Experiment gives Bi2Se3 (R-3m) a volume of 28.38 Å³/atom (diffraction).
Task: estimate the SCAN+rVV10 result for Bi2Se3 in C2/m.
Answer: atomic volume 28.9 Å3/atom

Task: estimate the HSE06 hybrid DFT result for AlNaSe2 in C2/c.
Answer: atomic volume 25.6 Å3/atom

Task: estimate the MACE-MPA-0 (machine-learned potential) result for Br2O2Sr2Zn in C2/m.
Answer: atomic volume 22.4 Å3/atom

When HfSi (Pnma) is measured, the volume is 16.97 Å³/atom (diffraction).
Q: What does SCAN+rVV10 give for FeB-type hafnium monosilicide in Pnma?
A: The atomic volume is 16.6 Å3/atom.